Computed values

crystal, space group, case, theory, result, expt.
Mn3SnC, Pm-3m, -, LDA, density of states N(E) averaged over approximately EF ± 0.4 eV 1.310 states/eV per atom; spin polarisation of the electronic states near the Fermi level -24.99 %; maximum spin magnetic moment on a single atom 2.568 Bohr magnetons, "ordered moment = 2.4 μB (cubic antiperovskite, powder, for Mn, neutron diffraction)"
Ba2HfMoO6, Fm-3m, "Mo_Hf^0, 40-atom cell", PBEsol, density of states N(E) averaged over approximately EF ± 0.4 eV 0.331 states/eV per atom; spin polarisation of the electronic states near the Fermi level 13.04 %; net spin magnetisation per cell 0.529 Bohr magnetons; maximum spin magnetic moment on a single atom 0.454 Bohr magnetons, -
V2NiSi2, C2/m, -, PBEsol, volume 12.4 Å^3/atom, -
Li2NiO2, P-3m1, "(0001) surface, 4.9 Å film", rigid-ion Morse (force field), surface energy per unit area 0.70 J/m², -
Hf5TiC2N4, P-3m1, "v_Hf^0 (site 3 of 3), 36-atom cell", r2SCAN+SOC, density of states N(E) averaged over approximately EF ± 0.4 eV 0.231 states/eV per atom, -
HgCr2Se4, Fd-3m, -, r²SCAN, length of lattice vector a 10.83 Å, "a = 10.753 Å (spinel, 298 K)"
In3Ga2As2Sb3, R3m, -, PET-OMat-S (machine-learned potential), incompressibility 43 GPa, -
Ga2AlN2P, Imm2, "Al_P^0, 30-atom cell, from the pure elements", PET-OMat-S (machine-learned potential), energy of formation 2.86 eV, -